Calculated properties

Experimentally, Mo (Im-3m) has a bulk modulus of 259.77 GPa (cubic, 298 K). GGA-PBEsol predicts that Mo (Im-3m) has a bulk elastic modulus of 278 GPa.

DFT-LDA predicts that H2Ca2O3 (P-3m1) has a conduction-band effective mass of 0.50 m0.

Measurements on MnGeO3 (Pbca) find a volume of 12.20 Å³/atom (diffraction). CHGNet 0.3.0 (machine-learned potential) gives CaIrO3-type MnGeO3 (remark: not the ground state) a volume of 10 Å³/atom.

DFT-LDA gives WCo4Al5 (P4/mmm) (remark: doubtful: it includes the strain energy of another functional's geometry) an E_f of -0.5 eV atom⁻¹.